DFT results

Q: What does MACE-MPA-0 (machine-learned potential) give for Cu2 La1 Sb2 Sr1 (No. 164)?
A: The atomic volume is 25.6 Å^3/atom.

Q: What does DFT-HSE06 give for a (110)-oriented surface of Cs2 Ni3 S4 (No. 69) (10.1 Å thick film) (remark: doubtful: the run may have ended in a false, metastable or unconverged electronic or spin state)?
A: The largest atomic spin magnetic moment is 0.814 μ_B.

Task: estimate the r2SCAN+D3(BJ) result for Cs4Pd2Te3Se (Pm) (remark: doubtful: the cell and its end members may not have kept one structure).
Answer: ΔE_mix vs. Pbam Cs2PdTe2 and Pbam Cs2PdSe2 6.067 meV atom⁻¹

Q: What does DFT-r2SCAN give for the (100) surface of YScIn2N4 (I-4m2) (7.1 Å film)?
A: The average nearest-neighbor distance ⟨dNN⟩ is 2.261 angstrom, the distance between the top and bottom atomic planes of the slab is 4.779 angstrom and the smallest interatomic separation is 2.190 angstrom.

Task: estimate the HISS result for a (010)-oriented surface of Ge1 Ni1 P3 (No. 9) (15.8 Å thick film).
Answer: calculated energy gap 0.00 eV

Q: What does DFT-r2SCAN give for Hf1 O4 Zn2 (No. 74)?
A: The calculated largest energy gap near the Fermi level is 2.754 eV and the calculated gap between the highest occupied and lowest unoccupied levels is 2.754 eV.

Task: estimate the DFT-HSE06 result for Ag1 Au1 In2 Mg2 Te6 (No. 1).
Answer: ΔE_mix vs. Cm MgAgInTe3 and Cm MgAuInTe3 0.848 meV atom⁻¹

Q: What does MACE-MPA-0 (machine-learned potential) give for an Ag substitutional on Pt in MnP-type PtSi (1-in-16 replacement)?
A: The energy of substitution is 2.39 eV.

Q: What does DFT-r2SCAN give for a (10-10)-oriented surface of Al6 Ni1 (No. 148) (10.5 Å thick film)?
A: The density of electronic states g(E) within roughly 0.2 eV on either side of the Fermi level is 0.369 states/eV per atom.

Task: estimate the DFT-PBEsol result for a (11-20)-oriented surface of Au1 In2 Ni1 Pd1 (No. 156) (6.5 Å thick film).
Answer: γ_surf 1.12 J/m2

Q: What does DFT-r2SCAN give for a (010)-oriented surface of As1 Ca2 Mg1 P1 (No. 36) (7.9 Å thick film)?
A: The conduction band minimum below the vacuum level is 1.95 eV.

Task: estimate the MACE-MPA-0 (machine-learned potential) result for Cu1 Pd1 Sn2 (No. 164) (remark: without LO-TO splitting).
Answer: ω_max(Γ) 198 cm-1

Q: What does r2SCAN+D4 give for the (100) surface of CeCu2Si2 (I4/mmm) (4.0 Å film)?
A: The work function Φ is 3.85 eV.

Task: estimate the PBEsol+DMFT result for a Ga substitutional on Co in Co1 Te1 (No. 129) (1-in-16 replacement).
Answer: long-time d-shell moment in the paramagnet (maximum over sites) 0.327 μ_B and largest instantaneous d-electron local moment 1.453 μ_B

Task: estimate the DFT-HSE06 result for Mo1 Ni2 (No. 139) (remark: doubtful: it includes the strain energy of another functional's geometry).
Answer: ΔEf 0.16 eV per atom

Q: What does DFT-PBEsol give for a (100)-oriented surface of Fe3 Mn1 (No. 139) (5.1 Å thick film) (remark: doubtful)?
A: The average nearest-neighbor distance ⟨dNN⟩ is 2.421 angstrom, the distance between the top and bottom atomic planes of the slab is 3.955 angstrom and the smallest interatomic separation is 2.378 angstrom.

Q: What does DFT-HSE06 give for a Te substitutional on Se (4-fold site) in Hg1 Se3 Sn2 (No. 15) (1-in-12 replacement) (remark: doubtful: it includes the strain energy of another functional's geometry)?
A: The energy of substitution is 0.28 eV.

Task: estimate the PBE0 result for a neutral Sn vacancy (site 2 of 2) in Mg1 O8 Sn3 Zn1 (No. 8) (supercell of 26 atoms) (remark: doubtful).
Answer: calculated largest energy gap near the Fermi level 2.075 eV

Q: What does N12 give for ordered Cd0.8Hg0.2S0.8Se0.2 (No. 160) (remark: doubtful: it includes the strain energy of another functional's geometry)?
A: The ΔEf is -0.45 eV per atom.

Task: estimate the HISS result for a (11-20)-oriented surface of Co2 Ir1 (No. 187) (3.9 Å thick film) (remark: not the ground state).
Answer: calculated energy gap 0.00 eV

Task: estimate the DFT-r2SCAN result for a (110)-oriented surface of Al1 Pd1 Zr2 (No. 123) (10.6 Å thick film).
Answer: work function Φ 3.88 eV

Q: What does SevenNet-l3i5+D3(BJ) (machine-learned potential) give for ordered Ba0.5Sr0.5As2F8 (No. 12)?
A: The max. Γ phonon freq. (computed cell) is 597.5 cm-1.

Q: What does DFT-PBEsol give for a neutral Si vacancy (site 2 of 5) in C3 Ge5 Si5 Sn3 (No. 6) (32-site supercell, all Δμ = 0 relative to the elemental phases)?
A: The formation energy is 2.26 eV.

Task: estimate the r2SCAN+D3(BJ)-ATM result for VRu8 (I4/mmm).
Answer: density of electronic states g(E) within roughly 0.4 eV on either side of the Fermi level 1.110 states/eV per atom

Q: What does DFT-PBEsol give for Au5 Hf1 (No. 12)?
A: The density of electronic states g(E) within roughly 0.2 eV on either side of the Fermi level is 0.433 states/eV per atom, the polycrystalline shear modulus in the Voigt-Reuss-Hill approximation is 36.19 GPa, the Young's modulus (Voigt–Reuss–Hill average) is 101.2 GPa, the Voigt-Reuss-Hill Poisson ratio ν_VRH is 0.399, the longitudinal sound speed in the polycrystalline material is 3.420 km/s and the polycrystalline shear wave velocity is 1.403 km/s.

Q: What does DFT (LDA) give for Ru1 Si1 Zr1 (No. 11)?
A: The density of electronic states g(E) within roughly 0.4 eV on either side of the Fermi level is 0.524 states/eV per atom.

Task: estimate the HSEsol result for the (11-20) surface of TiTa6Nb2 (P-3m1) (9.2 Å film) (remark: doubtful: it includes the strain energy of another functional's geometry).
Answer: γ_surf 2.60 J/m2

Task: estimate the r2SCAN+rVV10 result for Si substituting for Co in Ta2Co (I4/mcm) (1 in 8).
Answer: density of electronic states g(E) within roughly 0.4 eV on either side of the Fermi level 0.869 states/eV per atom

Task: estimate the DFT-PBEsol result for a (10-10)-oriented surface of In2 S1 (No. 157) (5.7 Å thick film).
Answer: calculated energy gap 0.38 eV

Q: What does DFT-r2SCAN give for a (100)-oriented surface of Ag4 Cu3 (No. 107) (5.6 Å thick film) (remark: doubtful: the cells may differ in a second way, such as a distortion that only some of them made, so their differences needn't come from the stated change)?
A: The work function Φ is 4.38 eV.

Q: What does DFT-r2SCAN give for Ir1 V1 (No. 12)?
A: The atomic volume is 13.7 Å^3/atom.
In the lab, Ir1 V1 (P4/mmm) shows a volume of 13.79 Å³/atom (diffraction).

Task: estimate the BEEF-vdW result for a (11-20)-oriented surface of Ba1 Ga2 La1 Pd2 (No. 164) (6.8 Å thick film).
Answer: work function Φ 3.22 eV